First-principles data

compound  symmetry  case  method  remark  ionisation energy [eV]  experiment
Mn1 Nb1 O4  I-4m2  (100) surface, 3.9 Å film  AM05  -  6.1  -
As1 Fr1 Se3  P21  (100) surface, 19.8 Å film  sX-LDA  -  4.4  -
RbLiGeF6  P312  (11-20) surface, 7.8 Å film  HISS+SOC  -  9.2  -
As2 Ba3 Bi1 Na3  P-62m  (10-10) surface, 21.2 Å film  HISS+SOC  -  2.2  -
Bi1 Cu1 Sn1 Te3  P21/m  (010) surface, 8.5 Å film  BEEF-vdW  -  4.9  -
trigonal Na3InCl6  -  (0001) surface, 12.4 Å film  mTASK  -  9.0  -
Mg2 O3 Zn1  Cmc21  (110) surface, 9.8 Å film  PBEsol+D3(BJ)  -  5.9  -
Ag1 Cl7 Cs2  I4/mmm  (010) surface, 7.6 Å film  r2SCAN  -  7.2  -
O3 Sr1 Ti1  R-3  (10-11) surface, 8.9 Å film  r2SCAN  -  4.8  O3 Sr1 Ti1 (cubic perovskite, Pm-3m): ionisation energy 7.5 eV ((001) face, photoelectron spectroscopy)
Sn3SeTe2  P-3m1  (11-20) surface, 4.4 Å film  N12-SX  -  4.8  -
F4 K1 Mn1  P21/c  (010) surface, 11.5 Å film  r2SCAN  -  5.7  -
chalcopyrite CdSnSb2  -  (110) surface, 9.2 Å film  LDA  -  4.7  -
Pb4 Se1 Sn1 Te4  R-3m  (11-20) surface, 4.5 Å film  HSE06  -  5.0  -
Ga2 Se1 Te2  Cc  (010) surface, 7.0 Å film  PBEsol  -  4.7  -
wolframite-type GaTaO4  P2/c  (010) surface, 5.6 Å film  PBEsol  doubtful: the cells may differ in a second way, such as a distortion that only some of them made, so their differences needn't come from the stated change  7.5  -
ordered CdSe0.5Te0.5  I-42d  (110) surface, 8.9 Å film  BLYP  -  5.3  -
Cu1 O1 S1 Sc1  P4/nmm  (101) surface, 13.2 Å film  HSE06  -  5.1  -
ordered MoS1.5Te0.5  P2/m  2D form, 2 layers  SCAN+rVV10  -  4.6  -
SnGeS2Se2  P21/m  sheet, 1 layer  r2SCAN  doubtful  6.5  -
F6 Mo1 Zn1  C2/m  2D form, 2 layers  r2SCAN  -  6.6  -
F8 Mg1 Sr1 Zn2  Cmmm  (010) surface, 10.6 Å film  HSE06  -  9.0  -
Ga2 S1 Se1 Te1  Cc  (010) surface, 13.7 Å film  r2SCAN  -  5.6  -
Cs1 La1 Te2  R3m  (11-20) surface, 9.3 Å film  HSE06  -  4.7  -
Ag2 Ba2 Se5 Th1  C2/m  (100) surface, 12.7 Å film  r2SCAN+D3(BJ)  -  4.6  -
K1 Se3 Tl1  Cmc21  (110) surface, 18.0 Å film  WC  -  4.5  -
Mo1 S2 Se2 W1  -  2D form  vdW-DF2  doubtful  6.2  -
Al2 As4 Ga3 P1  Cm  (010) surface, 4.0 Å film  r2SCAN+D3(BJ)-ATM  -  5.7  -
Bi1 Sb3 Te6  Pm  2D form, 1 layer  r2SCAN+D3(BJ)  -  5.2  -
C1 K1 N1 Se1  P21/c  (010) surface, 7.5 Å film  PBEsol  -  5.5  -
Al1 As5 B1 Ga3  Imm2  (100) surface, 7.7 Å film  sX-LDA  -  5.3  -
Br2 Ca1 Hg1  R-3m  (11-20) surface, 4.1 Å film  HSE06  -  6.0  -
Cd2 Mg1 S1 Te2  Imm2  (010) surface, 6.6 Å film  PBEsol  -  5.6  -